GaAlIn2PAs3 [Cm] was studied in HSE06, where its unit-cell parameter a equals 8.229 Å, its lattice parameter b equals 8.254 Å, its c-axis lattice parameter equals 7.159 Å, its density equals 4.857 g cm⁻³, its avg. NN distance r_NN equals 2.468 Å and its cell angle beta (conventional cell) equals 125.1 °.
Within HISS, Lu3Sb2S [P-3m1] is found to have an electronic DOS in a window of about ±0.2 eV centered on the Fermi energy of 0.229 states/eV per atom.
Within PET-OMat-S (machine-learned potential), ThSi2-type YSi2 [I41/amd] (+3% biaxial strain in the (110) plane, other dimensions held) is found to have an energy relative to the unstrained structure of 19.54 meV atom⁻¹ and an average of the two in-plane principal stresses (tension taken as positive) of 5.118 GPa.
Within PBEsol, PdCoMn4Mo6 [I4/mmm] is found to have a volume per atom of 13 Å³/atom.
Within r²SCAN+rVV10, CoAgP [F-43m] (lattice fixed to that of RhCoP) is found to have a magnetization M of 0.4 Bohr magnetons per atom.
GaCdAuTe3 [P1] was studied in HSE06, where its calculated energy gap equals 0.2 eV.
Within r2SCAN, FeLaBaO4 [I4mm] (remark: without LO-TO splitting) is found to have a top zone-centre optical mode of 554 cm-1.
gamma-AlTi [P4/mmm] (-2% axial strain in the [001] direction) was studied in PBEsol (remark: without LO-TO splitting), where its top zone-centre optical mode equals 323 cm-1.
MoZr3 [Immm] was studied in EAM (force field) (remark: without LO-TO splitting), where its top zone-centre optical mode equals 230 cm-1.
Within r²SCAN-L, YGa3Al2 [P-3m1] is found to have an electronic DOS in a window of about ±0.2 eV centered on the Fermi energy of 0.213 states/eV per atom.
Within PBEsol+DMFT, VZnF6 [R-3m] is found to have a maximum dynamically screened moment of a d shell in the paramagnetic state of 1.020 μB and a largest instantaneous d-shell magnetic moment of 1.421 μB.
Within r²SCAN+D4, InBSb2 [P-4m2] (+2% axial strain in the [100] direction) is found to have an electronic DOS in a window of about ±0.2 eV centered on the Fermi energy of 0.088 states/eV per atom, an energy relative to the unstrained structure of 2.607 meV atom⁻¹ and a stress along the uniaxial loading direction (positive for tension) of 1.544 GPa.
CaMg5Se6 [C2/m] (at 8 GPa) was studied in HSE06, where its calculated direct band gap equals 3.718 eV.
WAgCuS4 [I222] was studied in vdW-DF3-opt1, where its m_h* (harmonic average over directions) equals 0.965 m_0 and its ω_max(Γ) of the simulation cell equals 443.6 cm-1.
Within PBEsol, Hg6MgSe5Te2 [R3m] is found to have an E_form of -0.3 eV per atom.
Zn3HgS4 [P-43m] was studied in PBEsol+D3(BJ), where its E_form equals -0.7 eV per atom.
Within PBEsol, antifluorite Na2Te is found to have a volume per atom of 32 Å³/atom. As measured, it has a volume of 32.42 Å³/atom (diffraction).
Within optB88-vdW, CsClF6 [R-3] (-1.6% (0001) biaxial strain) is found to have an energy relative to the unstrained structure of 2.378 meV atom⁻¹ and an average of the two in-plane principal stresses (tension taken as positive) of -0.952 GPa.
Within r2SCAN, Sn2Mn2Y [I4/mmm] (lattice fixed to that of YMn2Ge2) is found to have an electronic DOS in a window of about ±0.2 eV centered on the Fermi energy of 0.578 states/eV per atom, a spin polarization near E_F of -30.50 % and a largest local spin magnetic moment μ_spin of 3.474 μB.
Zn2HgCd3Te6 [P3m1] (at 1 GPa) was studied in PBEsol, where its volume per atom equals 31 Å³/atom.
Within PBEsol, LuFrTe2 [P6_3/mmc] is found to have a C13 of 19.82 GPa, a C33 of 61.85 GPa, a C44 of 20.30 GPa, a ν_VRH of 0.256, a longitudinal sound velocity v_l (polycrystalline) of 2.731 km s⁻¹ and a polycrystalline transverse sound velocity of 1.564 km s⁻¹.
Within r²SCAN0, Zn3Mg2O5 [I-4m2] (at 3 GPa) is found to have a calculated energy gap of 4.2 eV. Experimentally, Zn0.6Mg0.4O (alloy, wurtzite, P63mc) has an optical gap of 4.35 eV (film, 298 K, approximate, excitonic absorption edge, barrier layers, optical transmittance).
Mn2CaP2 [P-3m1] (uniaxial strain ∥ [0001]: +1.5%, transverse dimensions constant) was studied in r²SCAN+SOC, where its magnetization M equals 1.3 Bohr magnetons per atom.
IrRu3 [Imm2] was studied in PBEsol, where its E_form equals 0.0 eV per atom.